Simulation summary

| Formula | Space group | Case | Functional | Remark | Result | observed |
|---|---|---|---|---|---|---|
| monoclinic Li3Lu(BO3)2 | P21/c | - | DFT-r2SCAN | - | effective mass of electrons along the crystallographic b axis 0.54 mₑ; effective electron mass at 9° to the ab-plane normal 0.59 mₑ; effective mass mn* for electrons 9° away from the a axis 0.77 mₑ | - |
| Pd9Cu2Au | P4/mmm | - | r2SCAN+SOC | - | Au orbital magnetic moment (spin quantization axis along c) 0.007 μ_B; orbital moment per Au atom (M ∥ a) 0.004 μ_B | - |
| tetragonal La6Co13Sb | I4/mcm | - | DFT-r2SCAN | - | mass density 7.54 g/cm3 | - |
| monoclinic TiCl3 | C2/c | - | r2SCAN+U+rVV10 shifted to the HSE06 gap | - | index of refraction at 589 nm for light polarized 24° from the c-axis 1.92; index of refraction along b at a wavelength of 589 nm 1.98; n(589 nm) at 25° from the a axis 2.11 | TiCl3 (P63/mcm): refractive index 1.85 (at 700 nm, optical interference during film growth) |
| rhombohedral K2Sn(SO4)2 | R-3m | - | DFT-r2SCAN | - | electric field gradient Vzz at S -0.97 ×10²¹ V/m²; η of the EFG at S 0.00; magnitude of CQ(S) 1.62 MHz; highest-frequency S NQR line 0.811 MHz | - |
| orthorhombic LiSr3Cd | Cmcm | - | DFT-r2SCAN | - | Re(ε) at 633 nm -6.1; imaginary permittivity ε″ at 633 nm 4.4 | - |
| monoclinic K2AsS3 | C2/m | - | r2SCAN+rVV10 | - | b-axis hole effective mass 2.3 mₑ; hole effective mass at 8° from the c axis 2.7 mₑ; hole mass 8° off the bc-plane normal 8.2 mₑ | - |
| orthorhombic CuMnSnSe4 | Imma | Mössbauer signal from 119Sn nuclei | DFT-r2SCAN | - | Sn isomer shift δ (vs. CaSnO3 or SnO2) 1.62 mm/s; quadrupole splitting ΔEQ of Sn 0.24 mm/s; electric field gradient Vzz at Sn -2.84 ×10²¹ V/m²; η of the EFG at Sn 0.34 | - |
| monoclinic C6H12N2NiO6 | P21 | - | r2SCAN+U+rVV10 | - | on-site magnetic moment m_Ni 1.66 μ_B | - |
| Zn2MnTa2O8 | C2/c | - | r2SCAN+U | - | number of electrons in occupied 3d states per Zn atom 9.9; occupied Zn 3d band centre relative to the VBM -5.49 eV; number of electrons in occupied 3d states per Mn atom 5.1; occupied Mn 3d band centre relative to the VBM -2.12 eV; number of electrons in occupied 5d states per Ta atom 2.4; occupied Ta 5d band centre relative to the VBM -4.87 eV | - |
| NbPd8Al2 | C2/m | - | DFT-r2SCAN | - | mean atomic volume 14.8 A^3/atom | - |
| CeAuZn | Pnma | - | DFT-r2SCAN | - | mean atoms-in-molecules (AIM) basin volume for Ce 21.2 Å³; mean atoms-in-molecules (AIM) basin volume for Au 27.5 Å³; mean atoms-in-molecules (AIM) basin volume for Zn 17.1 Å³ | - |
| monoclinic Np2SnCl8 | C2/m | - | r2SCAN+rVV10 shifted to the HSE06 gap | - | E_onset (direct absorption, α = 1/μm) 3.13 eV; calculated energy difference ΔE (absorption onset minus band gap) 0.11 eV; E_onset (direct absorption, α = 10/μm) 4.59 eV; direct contribution to the absorption coefficient at 589 nm 0.00 per μm; ideal solar cell efficiency for a 0.5 μm thick absorber with direct absorption only 2.9 % | - |
| monoclinic K2CuPu3O12 | C2/m | - | DFT-HSE06 | - | calculated direct gap Eg^dir 2.29 eV | - |
| tetragonal Ca3SnS4 | P4/mmm | - | DFT-r2SCAN | - | electric field gradient Vzz at Sn 5.80 ×10²¹ V/m²; η of the EFG at Sn 0.00 | - |
| orthorhombic La2RhSi3 | Fmmm | - | DFT-r2SCAN | - | ε2 at 3 eV excluding the intraband (Drude) term 15; ε2 at 5 eV excluding the intraband (Drude) term 11 | - |
| tetragonal Ti2Pd9Sb | P4/mmm | - | DFT-r2SCAN | - | ratio of absorption cross-section to particle volume for a small sphere suspended in water at wavelengths of 400 to 700 nm 9.4 μm²/μm³; ratio of absorption cross-section to particle volume for a small sphere suspended in water at wavelengths of 700 to 1350 nm 2.8 μm²/μm³ | - |
| Cu7Si | Fm-3m | - | DFT-r2SCAN | - | D(EF) 0.23 per eV per atom | - |
| tetragonal Ti2VMn5B2 | P4/mbm | - | DFT-r2SCAN | - | mean atomic volume 11.4 A^3/atom | - |
| rhombohedral Rb3Pu3SnTe8 | R-3m | - | r2SCAN+rVV10 | - | number of electrons in occupied 4p states per Rb atom 6.0; occupied Rb 4p band centre relative to EF -11.45 eV; number of electrons in occupied 6d states per Pu atom 2.1; number of electrons in occupied 5f states per Pu atom 5.2; occupied Pu 5f band centre relative to EF -1.04 eV; number of electrons in occupied 5s states per Sn atom 1.5 | - |
| trigonal HfTi3As2P2 | P3m1 | - | DFT-r2SCAN | metallic, and in good metals electrons carry most of the heat | Pugh's ratio B/G 1.53; longitudinal sound velocity vL 6.26 km/s; shear sound velocity 3.70 km/s; mean acoustic wave velocity 4.10 km/s; Debye temperature θD 476 K; minimum lattice thermal conductivity κ_min 1.2 W/(m·K) | - |
| tetragonal CaPd7Sb2 | I4/mmm | - | DFT-r2SCAN | - | unscreened plasma frequency 4.34 eV; r.m.s. Fermi speed 6.36 ×10⁵ m/s; electrical resistivity times electron MFP 19.0 ×10⁻¹⁶ Ω m²; ħω_p,min 4.23 eV; ωp,max 4.56 eV; ρλ product along the best axis 18.2 ×10⁻¹⁶ Ω m² | - |
| rhombohedral MgRh4Ga3 | R-3m | - | DFT-r2SCAN | - | ratio of absorption cross-section to particle volume for a small sphere suspended in water at wavelengths of 400 to 700 nm 15 μm²/μm³; ratio of absorption cross-section to particle volume for a small sphere suspended in water at wavelengths of 700 to 1350 nm 6.1 μm²/μm³ | - |
| hexagonal ZrIrSn | P-62c | - | DFT-r2SCAN | - | worst-axis ρ0λ 81.6 ×10⁻¹⁶ Ω m² | - |
| rhombohedral BaIrPd2In4 | R-3m | - | DFT-r2SCAN | - | ε2 at 0.5 eV excluding the intraband (Drude) term 24; ε2 at 0.75 eV excluding the intraband (Drude) term 26; ε2 at 1 eV excluding the intraband (Drude) term 27; ε2 at 1.25 eV excluding the intraband (Drude) term 22; ε2 at 1.5 eV excluding the intraband (Drude) term 18; ε2 at 2 eV excluding the intraband (Drude) term 12 | - |
| monoclinic MnTi5N6 | C2/m | - | DFT-r2SCAN | - | logarithmic volume derivative of the magnetic moment 0.55; hydrostatic bulk modulus 271 GPa | - |
| tetragonal Y2RhIn8 | P4/mmm | - | DFT-r2SCAN | - | formation energy per atom -0.54 eV atom⁻¹ | - |
| monoclinic Y8Ni2Ru | C2/m | - | DFT-r2SCAN | - | unscreened plasma frequency 2.36 eV; r.m.s. Fermi speed 2.39 ×10⁵ m/s; electrical resistivity times electron MFP 22.3 ×10⁻¹⁶ Ω m²; ħω_p,min 1.80 eV; ωp,max 3.08 eV; ρλ product along the best axis 13.5 ×10⁻¹⁶ Ω m² | - |
| HfTa6Mo2 | C2/m | - | DFT-r2SCAN | - | ratio of absorption cross-section to particle volume for a small sphere suspended in water at wavelengths of 400 to 700 nm 13 μm²/μm³; ratio of absorption cross-section to particle volume for a small sphere suspended in water at wavelengths of 700 to 1350 nm 4.9 μm²/μm³ | - |
| rhombohedral YNi4CuSn2 | R-3m | - | DFT-r2SCAN | - | distance between the nearest nickel and copper atoms 2.37 angstrom; distance between the nearest nickel and tin atoms 2.49 angstrom; distance between the nearest yttrium and nickel atoms 2.97 angstrom | - |
| tetragonal Sr2Cu3AlGe4 | P-4m2 | - | DFT-r2SCAN | - | Re(ε) at 633 nm 4.4; imaginary permittivity ε″ at 633 nm 10 | - |
| double perovskite Cs2NaTbCl6 | - | - | r2SCAN+rVV10 | 4f levels left out | bandgap pressure coefficient αP -15.0 meV/GPa; calculated volume deformation potential of the band gap aV 0.37 eV; calculated derivative of the smallest direct gap with respect to ln V 0.37 eV; hydrostatic bulk modulus 24.6 GPa | - |